crystal  space group  case  functional  remark  volume [A^3/atom]  lab value
In2AlPSb2  C2/m  at 2 GPa  PET-MAD-S 1.6 (machine-learned potential)  -  24.7  -
orthorhombic Ni2GaBi  Pmc21, orthorhombic  uniaxially strained by +2.4% along [001]  LDA  -  15.6  -
cubic sodium hexafluoroscandate  Fm-3m, cubic  -  SCAN  -  14.1  Na3ScF6 (P21/c): volume 13.20 Å³/atom (diffraction)
trigonal PbSi5C3Ge3  P3m1, trigonal  -  PET-OMat-S (machine-learned potential)  -  17.2  -
tetragonal MgPbF6  P4/mmm, tetragonal  -  r2SCAN  -  17.7  MgPbF6 (R-3): volume 13.88 Å³/atom (diffraction)
monoclinic HfZrGe2Se8  P2, monoclinic  -  PBEsol  doubtful: it relaxed to a cell whose proportions differ from the given one's by over 8%  26.1  -
monoclinic TaNbCN  C2, monoclinic  -  LDA  -  10.8  -
monoclinic InGaAs2  C2, monoclinic  C2 ordered phase  PET-OMAD-S (machine-learned potential)  -  25.4  -
hexagonal tin carbide  P63mc, hexagonal  uniaxially strained by +3% along [1-100]  PBE  -  16.7  -
monoclinic Na2CuF4  P21/c, monoclinic  uniaxially strained by +2% along [010]  SevenNet-l3i5 (machine-learned potential)  -  12.9  unstrained Na2CuF4 (P21/c): volume 12.26 Å³/atom (diffraction)
orthorhombic K2BiSbF12  Cmmm, orthorhombic  uniaxially strained by -1.5% along [100]  PET-OMAD-S (machine-learned potential)  -  17.5  -
WNbCrN3  Imm2  -  PBEsol  -  9.7  -
orthorhombic In2B2PAs3  Pmm2, orthorhombic  -  PBEsol  -  19.4  -
rhombohedral Al2AsSb  R3m, rhombohedral  +0.75% equibiaxial strain in (0001)  PBE+D3(BJ)  -  26.3  -
monoclinic Ti4GeSi7  C2, monoclinic  uniaxially strained by +3% along [001]  PET-OMAD-S (machine-learned potential)  -  14.3  -
Al5PAs4  R3m  -  PBEsol  -  22.4  -
orthorhombic In8P7As  Fmm2, orthorhombic  +1% equibiaxial strain in (001)  GFN1-xTB (tight binding)  -  27.0  -
orthorhombic gallium(III) sulfide  Imm2, orthorhombic  under an applied pressure of 6 GPa  PET-OMAD-S (machine-learned potential)  -  18.7  Ga2S3 (Cc) at ambient pressure: volume 21.34 Å³/atom (294 K, diffraction)
trigonal CdMgTe2  P3m1, trigonal  -  LDA  -  33.4  -
cubic chromium  Im-3m, cubic  -  MEAM (force field)  -  12.0  volume 11.99 Å³/atom (diffraction)
MgGe2ZnO4  P3m1  -  PBEsol  -  14.2  -
trigonal Fe2PdPt  P3m1, trigonal  -  PET-OMat-S (machine-learned potential)  -  14.0  -
tetragonal LaYAl2O6  I-42m, tetragonal  uniaxially strained by -3.6% along [100]  PET-MAD-S 1.6 (machine-learned potential)  -  10.3  -
cubic NbMnCoAl  F-43m, cubic  -0.5% equibiaxial strain in (001)  MACE-MPA-0 (machine-learned potential)  -  13.2  -